Calculated properties

| Crystal | Symmetry | Case | Theory | Remark | Result | experimental value |
|---|---|---|---|---|---|---|
| Ca2GeSe4 | Ama2 | same cell size and shape as Sr2GeSe4 | DFT (r2SCAN) | - | minimum optical phonon frequency ω_min at the Γ point (imaginary modes negative) -34.64 cm^-1; ε_∞ (isotropic average) 5.429; long-wavelength refractive index n_∞ averaged over polarisation directions 2.330 | - |
| BaSi2 | P6/mmm | - | SevenNet-0 (machine-learned potential) | without LO-TO splitting | highest phonon wavenumber at q = 0 (without LO–TO splitting) 252 cm^-1 | BaSi2 (orthorhombic, Pnma): highest zone-centre phonon = 486 cm⁻¹ (film, Raman microscopy) |
| La2PdCuGe2 | P-6m2 | +1.6% uniaxial strain along [1-100] | SevenNet-0 (machine-learned potential) | - | energy difference ΔE with respect to the unstrained lattice 1.060 meV atom⁻¹; stress along the uniaxial loading direction (positive for tension) 0.944 GPa | - |
| AuNb | Cmme | - | hybrid DFT (HSE06) | - | density of states within about 0.2 eV of the Fermi energy 0.550 states/eV per atom; Fermi velocity averaged over the Fermi surface 5.642 10⁵ m/s | - |